Computed values

- tetragonal Sn3CuBa (#107): r²SCAN volume per atom 26.9 Å³ per atom
- Cs2Pd3S4 (Fmmm): r²SCAN volume per atom 27.0 Å³ per atom; vs lab value: Cs2Pd3S4 (C2/m): volume 25.94 Å³/atom (diffraction)
- rhombohedral AlBiO3 (#161): optB86b-vdW volume per atom 11.1 Å³ per atom
- trigonal CaB2O3F2 (#157): GGA-PBE volume per atom 9.8 Å³ per atom
- trigonal VMg2O3 (#164): r²SCAN volume per atom 9.4 Å³ per atom
- tetragonal Mg4SmLi3 (#122): r²SCAN volume per atom 23.2 Å³ per atom
- Ni3Te2S2 (R-3c): r²SCAN volume per atom 18.1 Å³ per atom
- trigonal Lu2O2Se (#164): rev-vdW-DF2 volume per atom 16.3 Å³ per atom